| Crystal | Space group | Method | Result | expt. |
|---|---|---|---|---|
| Y2BiRuO8 | Cmmm, no. 65 | DFT (r2SCAN) | energy of formation -2.16 eV per atom | - |
| monoclinic InSe | - | r²SCAN+rVV10 | electron mass (at 4° from the normal to the bc plane) 0.14 m_e; electron mass (along b) 0.37 m_e; electron mass (at 4° from c) 0.60 m_e | InSe (gamma polytype, rhombohedral, R3m): electron mass = 0.138 m_e (in the basal plane, cyclotron mass measurement) |
| MgHfB4 | Immm, no. 71 | DFT (r2SCAN) | states at Fermi level with spin-orbit coupling 0.19 per eV per atom; cohesive energy with spin-orbit coupling 5.99 eV/atom | - |
| Y4Sn2C | I4/mmm, no. 139 | hybrid DFT (HSE06) | calculated band gap 0.00 eV | - |
| Co2ZrIn | Fm-3m, no. 225 | DFT (r2SCAN) | net moment 0.00 μB per atom | - |
| Magnéli phase V3O5 | P2/c, no. 13 | r²SCAN+U | elastic constant (C44) 104 GPa; elastic constant (C55) 83.4 GPa; elastic constant (C66) 85.7 GPa; elastic constant (C15) 15.6 GPa; elastic constant (C25) 9.7 GPa; elastic constant (C35) -28.8 GPa | - |
| BaCuSi | P2_13, no. 198 | DFT (r2SCAN) | absorption of a small sphere in water (400 to 700 nm) 16 μm²/μm³; absorption of a small sphere in water (700 to 1350 nm) 6.2 μm²/μm³ | - |
| Cs2AmF8 | I4/mmm, no. 139 | DFT (r2SCAN) | mean electron mass 24.00 electron masses | - |